Task: estimate the DFT-LDA result for KNaOsO<sub>4</sub> (space group I-4).
Answer: calculated lowest direct band-gap energy E<sub>dir</sub> 1.223 eV

Task: estimate the GGA-PBEsol result for Ta<sub>3</sub>In (space group P4/mmm) (+1.2% (100) biaxial strain) (remark: without LO-TO splitting).
Answer: maximum zone-center phonon frequency (no LO-TO splitting) 181 cm^-1

Task: estimate the GGA-PBEsol result for LaScS<sub>2</sub> (space group R-3m).
Answer: atomic volume 20.5 A^3/atom

Q: What does GGA-PBEsol give for MgHgSn<sub>2</sub>P<sub>4</sub> (space group I-4) (+0.8% uniaxial strain parallel to [001])?
A: The atomic volume is 24.9 A^3/atom.

Task: estimate the DFT-LDA result for PbSiGe<sub>6</sub> (space group I-4).
Answer: polycrystalline transverse sound velocity 2.825 km s⁻¹ and Debye temperature from elastic constants 326.3 K

Q: What does DFT-LDA give for Cu<sub>2</sub>SiS<sub>3</sub> (space group Imm2)?
A: The lowest zone-centre optic mode frequency (negative when imaginary) is 75.41 cm^-1.

Q: What does EAM (force field) give for Ni<sub>5</sub>Pt<sub>3</sub>Al<sub>2</sub> (space group Pm)?
A: The atomic volume is 12.8 A^3/atom.

Task: estimate the PET-MAD-S 1.6 (machine-learned potential) result for RuCu8 (space group I4/mmm) (at 3 GPa) (remark: without LO-TO splitting).
Answer: maximum zone-center phonon frequency (no LO-TO splitting) 238 cm^-1

Q: What does rVV10 give for TaMo<sub>5</sub>Ir<sub>2</sub> (space group P-4m2)?
A: The calculated electronic band gap is 0.00 eV.

Q: What does PET-OMat-S (machine-learned potential) give for BaZrF<sub>6</sub> (space group Cmme)?
A: The lowest zone-centre optic mode frequency (negative when imaginary) is 26.41 cm^-1.

Q: What does GW (G₀W₀@PBE) give for CsCl-type TiAl?
A: The density of states N(E) averaged over approximately E<sub>F</sub> ± 0.2 eV is 1.155 states/eV per atom and the average Fermi velocity is 2.732 10⁵ m/s.

Task: estimate the GGA-PBEsol result for Ga3AlPBiAs2 (space group Pm).
Answer: density of states N(E) averaged over approximately E<sub>F</sub> ± 0.4 eV 0.038 states/eV per atom, Hill shear modulus 36.33 GPa, E<sub>Hill</sub> 91.59 GPa, highest Gamma-point phonon wavenumber of the calculated cell 395.1 cm^-1, mixing enthalpy with respect to Pmm2 Ga<sub>3</sub>AlPAs<sub>3</sub> and Pmm2 Ga<sub>3</sub>AlPBi<sub>3</sub> 33.41 meV atom⁻¹ and VRH Poisson's ratio 0.260

Q: What does HSE give for VSb<sub>2</sub> (space group I4/mcm) (-2% (110) biaxial strain)?
A: The atomic volume is 18.9 A^3/atom.
Measurements on unstrained VSb2 (I4/mcm) find a volume of 20.18 Å³/atom (293 K, diffraction).

Q: What does GGA-PBEsol give for Rh3CuTi4 (space group P4/mmm)?
A: The density of states N(E) averaged over approximately E<sub>F</sub> ± 0.2 eV is 1.067 states/eV per atom.

Q: What does rVV10 give for Ti<sub>3</sub>STe<sub>5</sub> (space group P3m1) (using the Hf<sub>3</sub>STe<sub>5</sub> cell parameters)?
A: The lowest zone-centre optic mode frequency (negative when imaginary) is 13.75 cm^-1.

Q: What does HISS give for MoPd2 (space group Cmcm)?
A: The calculated electronic band gap is 0.00 eV.

Task: estimate the HISS result for triclinic CaGe<sub>2</sub>O<sub>5</sub>.
Answer: calculated electronic band gap 5.73 eV

Task: estimate the GGA-PBEsol result for orthorhombic Hf₂NbIrO₈ (space group Cmm2).
Answer: lowest zone-centre optic mode frequency (negative when imaginary) 59.39 cm^-1

Q: What does r2SCAN+D3(BJ) give for Ga2TeSH2 (space group P1)?
A: The enthalpy of formation is -0.38 eV atom⁻¹.

Task: estimate the HSE result for AuZn<sub>5</sub> (space group P-62m) (at 2.5 GPa) (remark: without LO-TO splitting).
Answer: maximum zone-center phonon frequency (no LO-TO splitting) 210 cm^-1

Task: estimate the BLYP result for TiGeO4 (space group Cmmm).
Answer: atomic volume 10.7 A^3/atom

Task: estimate the r2SCAN+SOC result for BaCaIrAgN (space group Imma) (+1% (001) biaxial strain).
Answer: density of states N(E) averaged over approximately E<sub>F</sub> ± 0.2 eV 0.432 states/eV per atom

Task: estimate the r²SCAN result for Sc5Ga3N8 (space group R-3m) (on the lattice of Sc5Al3N8).
Answer: average nearest-neighbor distance ⟨d<sub>NN</sub>⟩ 2.156 Å and average Ga-site bond length (6 nearest neighbors) 2.128 Å

Task: estimate the PET-MAD-S 1.6 (machine-learned potential) result for LaAg<sub>2</sub>Al<sub>2</sub> (space group I4/mmm) (+1.5% (110) biaxial strain) (remark: doubtful: it relaxed to a cell whose proportions differ from the given one's by over 8%; without LO-TO splitting).
Answer: maximum zone-center phonon frequency (no LO-TO splitting) 323 cm^-1